Crystal, Space group, System, Functional, Remark, Result, measured
Mn7SbO12, Cm, -, PBE+U, -, a 10.75 Å; lattice parameter b 7.541 Å; unit-cell parameter c 7.596 Å; β (conventional cell) 134.5 °, -
In2Au3Sb5, "R3m, #160", -, revTPSS, doubtful: it includes the strain energy of another functional's geometry, E_form 0.20 eV/atom, -
ordered Ge0.25Si0.75, "P3m1, #156", -, PBEsol, -, Hill-averaged shear modulus GH 58.78 GPa; VRH Young's modulus 144.1 GPa; elastic stiffness coefficient c11 176.4 GPa; elastic stiffness coefficient c12 50.14 GPa; elastic stiffness coefficient c13 33.48 GPa, -
VPt2Si3, "Pmc21, #26", "(001) biaxial strain, ε = -2.4%", r2SCAN, -, volume per atom 13.8 Å3/atom, -
CrPb2O5, C2/m, +0.8% uniaxial strain along [100], r2SCAN, -, volume per atom 16.3 Å3/atom, unstrained CrPb2O5 (C2/m): volume 16.09 Å³/atom (diffraction)
HfSiC2, "P3m1, #156", -, PET-OMat-S (machine-learned potential), -, volume per atom 13.3 Å3/atom, -
antifluorite Na2S, Fm-3m, -, PBE, -, calculated minimum direct energy gap 2.541 eV, -
FeHf2NbO8, "Cmm2, #35", -, TPSS, doubtful: it includes the strain energy of another functional's geometry, E_form -2.69 eV/atom, -
Sb3Al2N2P3, "R3m, #160", at p = 2.5 GPa, LAK, -, density of states within about 0.2 eV of the Fermi energy 0.261 states/eV per atom, -
Pb3C2Ge, "P3m1, #156", -, PET-OMat-S (machine-learned potential), -, elastic stiffness coefficient c44 18.79 GPa; VRH Poisson's ratio 0.343; aggregate compressional wave velocity VP 3.037 km/s; transverse elastic wave velocity in the polycrystal 1.486 km/s; θD from elastic constants 173.6 K, -
ordered Cd0.5Zn0.5S, "P63mc, #186", -, LDA, -, electron effective mass 0.14 m_e, -
ordered Ta0.5Nb0.5O2, "Pmmm, #47", "uniaxial strain ∥ [010]: +2.4%, transverse dimensions constant", vdW-DF-C09, -, density of states within about 0.4 eV of the Fermi energy 0.409 states/eV per atom, -